Computed values

- LaYS$_2$ (R$\bar{3}$m, No. 166): DFT-r2SCAN surface energy of the lowest termination of the easiest face 0.65 J/m², work function of the lowest termination of the easiest face 2.20 eV
- HfO2: polar orthorhombic HfO2 with 1 O, 1 Si, 1 Y and 1 H added, and 2 Hf removed, in charge state −2, structure 6a893d: DFT-r2SCAN energy from the start -1.05 eV
- InAs–47% GaAs solid solution with 10^18.6 cm⁻³ Zn doping, grown at 700 °C (anion share 0.8): HSE (33% exact exchange) defect and phase energies with PBEsol corrections in mass action log10 of the solubility per cm³ 19.42, supersaturation -0.320 eV
- LiPtSn$_2$ (Fm$\bar{3}$m, No. 225): DFT-r2SCAN calculated band gap 0.00 eV
- Ba$_2$CaH$_6$ (P$\bar{6}$2m, No. 189), element: H, temperature: 600, vacancies: 2: PET-MAD corrected by r2SCAN, by classical dynamics (remark: the mean slope of a curved Arrhenius plot) activation energy of H's diffusion with 2% of its sites empty, in dynamics under a potential corrected by DFT 0.44 eV
- CsYSe$_2$ (P6$_3$/mmc, No. 194): DFT-HSE06 calculated band gap 2.74 eV
- NaBaH$_3$ (R$\bar{3}$c, No. 167): DFT-PBE density 3.37 g/cm³, energy above competing phases 28 meV/atom, cohesive energy 2.31 eV/atom
- MgZr (P$\bar{3}$m1, No. 164): DFT-r2SCAN volume 23.2 Å³ per atom
- Pt(111)-supported Pd$_3$Cu: VASP (RPBE) d-band centre -1.60 eV, lowest exchange energy with the second layer -0.32 eV, height of OH above the scaling line -0.09 eV, overpotential of oxygen reduction 1.06 V
- CdCl2-type CdBr$_2$: DFT-r2SCAN electronic permittivity by r2SCAN 3.82
- CdTaAsO$_6$ (P312, No. 149): r2SCAN+rVV10 mean electron effective mass 0.43 electron masses
- LiAlTe$_2$ (Pnma, No. 62): r2SCAN+rVV10 volume 30.3 Å³ per atom
- LaAuAs$_2$ (Pnma, No. 62), (310) face: r2SCAN+rVV10 surface energy 1.00 J/m²
- Si(SO$_4$)$_2$ (R$\bar{3}$, No. 148): r2SCAN+D4 net magnetic moment 0.00 μB per atom
- CaBiO2I (Cmcm): DFT-r2SCAN formation energy -2.00 eV per atom
- 0.95-micrometre layer of AlGaAs$_2$ containing 1 × 10¹⁵ dopant atoms per cubic centimetre: DFT-PBEsol energy above the binaries 4.4 meV per atom
- CsPbBr$_3$ (P4/mbm, No. 127): r2SCAN+rVV10 volume 39.5 Å³ per atom [experiment: CsPbBr3 (Pnma): volume = 39.66 Å³/atom (293 K, diffraction)]
- Sb-doped Rh (dilute limit, −1.5 GPa, 150 °C): VASP (PBE) (remark: positive pressure is hydrostatic tension) solute-vacancy binding energy 0.348 eV, exchange barrier 0.801 eV, solute's relaxation volume 5.92 Å³, log10 of the solute's D in cm²/s -37.42
- Sr3PO4N (P63mc): DFT-r2SCAN volume 14.8 Å³ per atom
- NiPdIn$_2$ (Fm$\bar{3}$m, No. 225): r2SCAN+rVV10 net magnetic moment 0.00 μB per atom
- ReB2-type WB2 (P63/mmc): DFT-r2SCAN density 11.93 g/cm³, energy above competing phases -33 meV/atom, cohesive energy 7.15 eV/atom, states at Fermi level 0.11 per eV per atom [experiment: WB2 (hexagonal): density = 12.75 g/cm³]
- Zr2N2S (P-3m1), (01-11) surface: r2SCAN+rVV10 surface energy 1.29 J/m²
- UPt$_3$Ge (P4mm, No. 99): DFT-r2SCAN volume 18.9 Å³ per atom
- Cs2S (P-3m1): HSE06+D3 volume 42.5 Å³ per atom [experiment: Cs2S (Pnma): volume = 39.93 Å³/atom (diffraction)]
- Pd grown at 560 K and 5 ML/s on Pd(100) under a strain of −2%: DFT-PBE terrace barrier 0.703 eV
- SrS$_3$ (P$\bar{4}$2$_1$m, No. 113): DFT-HSE06 calculated least direct gap 2.57 eV
- 1.5-micrometre layer of Ga$_4$AsP$_3$ containing 1 × 10¹⁵ dopant atoms per cubic centimetre: VASP (mBJ) (remark: an upper limit) log10 of the tunnelling current at breakdown -20 A/cm²
- ScAlF$_6$ (R$\bar{3}$, No. 148): DFT-PBEsol density 2.80 g/cm³
- LuCu$_2$Si$_2$ (I4/mmm, No. 139): DFT-r2SCAN formation energy -0.57 eV per atom
- Rb2NaHoCl6 (I4/m): DFT-HSE06 (remark: 4f levels left out) calculated least direct gap 6.82 eV
- Y5Th3Rh8 (Pm-3m), (110) surface: r2SCAN+rVV10 surface energy 1.31 J/m²
- aragonite-type LaBO$_3$: DFT-r2SCAN volume 12.4 Å³ per atom [experiment: volume = 12.52 Å³/atom (diffraction)]